First-principles data

Experiment gives unstrained SiO2 (amorphous, fused silica) a band gap of 9.0 eV (298 K). At the HSE06@PBE level, silicon dioxide in I4/mmm, #139 (-3% axial strain along [100] at fixed cross-section) shows a calculated band gap of 7.20 eV.
Measurements on GeS2 (phase not stated) find a band gap of 3.4 eV. According to optB86b-vdW, GeS2 in P42/nmc has a calculated band gap of 1.02 eV.
At the DFT-LDA level, O3 Pb1 Ta1 in Pm3̄m, #221 shows a calculated band gap of 0.00 eV.
According to HSE06@PBE, B1 In1 P1 Sb1 in R3m, #160 has a calculated band gap of 1.02 eV.
At the PW91 level, Ge1 N2 Sn1 in Ima2, #46 ((001)-plane biaxial strain: +1.5%) shows a calculated band gap of 0.74 eV.
According to DFT (PBEsol), As1 Bi1 Ga2 in P4̄m2, #115 has a calculated band gap of 0.00 eV.
At the DFT-LDA level, an ultrathin sheet of Br1 Cl1 Ge4 P2 (uniaxially strained in-plane by +1.5%, normal to a shortest lattice vector) shows a calculated band gap of 1.18 eV.
Measurements on unstrained Ba2YNbO6 (Fm-3m) find a band gap of 3.8 eV (powder, diffuse reflectance). At the GLLB-SC level, barium yttrium niobate in Fm3̄m, #225 (uniaxial strain ∥ [111]: -4.5%) shows a calculated band gap of 5.49 eV.
According to DFT (PBEsol), HfPdSi4 in Amm2 (at 4 GPa) has a calculated band gap of 0.00 eV.
Experimentally, WMoS2Se2 (alloy, P63/mmc) has an optical gap of 1.74 eV (nanostructure, UV-Vis absorbance). According to GW (G0W0@LDA), WMoS2Se2 in P3m1 (+4.5% biaxial strain in the (0001) plane, other dimensions held) (remark: doubtful) has a calculated band gap of 0.79 eV.
At the DFT (PBE) level, WCrO6 in P4mm (on the lattice of WMoO6) (remark: doubtful) shows a calculated band gap of 0.00 eV.
At the DFT (PBE) level, PbCaFeTaO6 in F-43m (at 12 GPa) (remark: doubtful) shows a calculated band gap of 0.00 eV.
According to PBE0@PBE, Ga1 Lu1 O3 in P6₃/mmc, #194 (-3.6% axial strain along [11̄00] at fixed cross-section) has a calculated band gap of 5.52 eV.
At the r2SCAN meta-GGA level, Al6 Ni1 Pt2 Ru3 in Cmmm, #65 shows a calculated band gap of 0.00 eV.
In the lab, unstrained SiC (6H, P63mc) shows a band gap of 2.86 eV (298 K, indirect). According to DFT (PBEsol), moissanite-6H (carborundum) ((0001)-plane biaxial strain: +2%) has a calculated band gap of 1.79 eV.
At the DFT-LDA level, GeTiO4 in Cmmm shows a calculated band gap of 1.27 eV.